{"compound": "orthorhombic V5Pt", "space_group": "Cmmm, orthorhombic", "method": "r2SCAN", "remark": "without LO-TO splitting", "maximum zone-center phonon frequency (no LO-TO splitting) [1/cm]": 331}
{"compound": "rhombohedral InGa3P2Sb2", "space_group": "R3m, rhombohedral", "system": "shear strain of +1.5% between the [11-20] and [1-100] directions", "method": "r2SCAN", "remark": "without LO-TO splitting", "maximum zone-center phonon frequency (no LO-TO splitting) [1/cm]": 356}
{"compound": "orthorhombic HgP2", "space_group": "Pna21, orthorhombic", "method": "PET-OMat-S+D3(BJ) (machine-learned potential)", "remark": "without LO-TO splitting", "maximum zone-center phonon frequency (no LO-TO splitting) [1/cm]": 468}
{"compound": "Zr2CO", "space_group": "R-3m", "method": "PBEsol", "remark": "without LO-TO splitting", "maximum zone-center phonon frequency (no LO-TO splitting) [1/cm]": 641}
{"compound": "orthorhombic Mn2OsSi", "space_group": "Pmmm, orthorhombic", "system": "+2.4% equibiaxial strain in (100)", "method": "PBEsol", "remark": "doubtful; without LO-TO splitting", "maximum zone-center phonon frequency (no LO-TO splitting) [1/cm]": 347}
{"compound": "tetragonal AlW4", "space_group": "I4/m, tetragonal", "method": "PET-MAD-S 1.6 (machine-learned potential)", "remark": "without LO-TO splitting", "maximum zone-center phonon frequency (no LO-TO splitting) [1/cm]": 291}
{"compound": "tetragonal MgLa2SiO6", "space_group": "I4/m, tetragonal", "system": "+2.4% biaxial strain in (001), no Poisson relaxation", "method": "r2SCAN", "remark": "without LO-TO splitting", "maximum zone-center phonon frequency (no LO-TO splitting) [1/cm]": 733}
{"compound": "trigonal Ru2NiAl3", "space_group": "P-3m1, trigonal", "system": "+4.5% biaxial strain in (0001), no Poisson relaxation", "method": "r2SCAN", "remark": "without LO-TO splitting", "maximum zone-center phonon frequency (no LO-TO splitting) [1/cm]": 343}
{"compound": "SO2", "space_group": "P212121", "system": "at 8 GPa", "method": "rVV10", "remark": "without LO-TO splitting", "maximum zone-center phonon frequency (no LO-TO splitting) [1/cm]": 1221, "measured": "SO2 (Aea2) at ambient pressure: highest zone-centre phonon = 1322 cm⁻¹ (infrared absorption)"}
{"compound": "monoclinic CaBeSe2", "space_group": "Cm, monoclinic", "method": "PET-OMAD-S (machine-learned potential)", "remark": "without LO-TO splitting", "maximum zone-center phonon frequency (no LO-TO splitting) [1/cm]": 611}
{"compound": "orthorhombic LiTiNO", "space_group": "Pmmn, orthorhombic", "method": "SevenNet-l3i5+D3(BJ) (machine-learned potential)", "remark": "without LO-TO splitting", "maximum zone-center phonon frequency (no LO-TO splitting) [1/cm]": 651}
{"compound": "trigonal Ta2Nb3CN4", "space_group": "P3m1, trigonal", "method": "PBEsol", "remark": "without LO-TO splitting", "maximum zone-center phonon frequency (no LO-TO splitting) [1/cm]": 685}